crystal & symmetry & system & functional & remark & result & expt. \\
\hline
Sc₅BiSiSe₃S₂ & Cm & - & r2SCAN+rVV10 & - & N(E) within ~0.4 eV of EF 0.316 states/eV per atom & - \\
cesium lead indium chloride (CsPbInCl₆) & P312 & (0001)-plane biaxial strain: +0.75% & DFT-HSE06 & - & a 7.266 Å; cell length c 7.448 Å; D_calc 3.256 g/cc; nearest-neighbor distance averaged over all atoms 2.693 Å; shortest Cl nearest-neighbour distance 2.541 Å; longest Cl bond length in the first coordination shell 2.541 Å & - \\
tetragonal TiRh & - & +3% [001] uniaxial strain & TM & - & volume 14.8 Å³/atom & unstrained TiRh (P4/mmm): volume 14.95 Å³/atom (diffraction) \\
Co₆Cu intermetallic & C2/m & - & DFT-r2SCAN & - & magnetic moment per atom 1.56 Bohr magnetons per atom & - \\
Nb₃Cu intermetallic & P4/nmm & - & DFT-HSE06 & - & formation enthalpy 0.03 eV per atom & - \\
ScPdLiAl intermetallic & I4̄m2 & - & DFT-PBEsol & without LO-TO splitting & highest optical phonon frequency at Γ 401 cm-1 & - \\
HfPdAg intermetallic & I4mm & +1% [110] uniaxial strain & CHGNet 0.3.0 (machine-learned potential) & - & volume 18.1 Å³/atom & - \\
Co4ZnGaN2 & P-6m2 & - & PET-OMat-S (machine-learned potential) & - & volume 10.4 Å³/atom & - \\
C₃HClTe₃ & P2₁/c & - & HSE06+D3(BJ) & - & computed Eg^dir 1.561 eV; directionally averaged hole effective mass (harmonic mean) 1.269 m_0 & - \\
Au₃NbS₃Se & R3m & - & DFT (LDA) & doubtful: it includes the strain energy of another functional's geometry & formation enthalpy -0.37 eV per atom & - \\
ordered Ba₀.₅Sr₀.₅TiO₃ & P4mm & biaxially strained by +1.6% in the (001) plane, cell otherwise fixed & DFT-r2SCAN & - & computed bandgap energy 2.14 eV & Ba0.5Sr0.5TiO3 (alloy, Pm-3m): optical gap 3.96 eV (film) \\
FeRh₄In₅ intermetallic & P4/mmm & - & DFT-PBEsol & - & D_calc 10.74 g/cc; nearest-neighbor distance averaged over all atoms 2.747 Å; a 3.147 Å; cell length c 16.25 Å; mean distance between the rhodium site and the 8 closest atoms 2.761 Å & - \\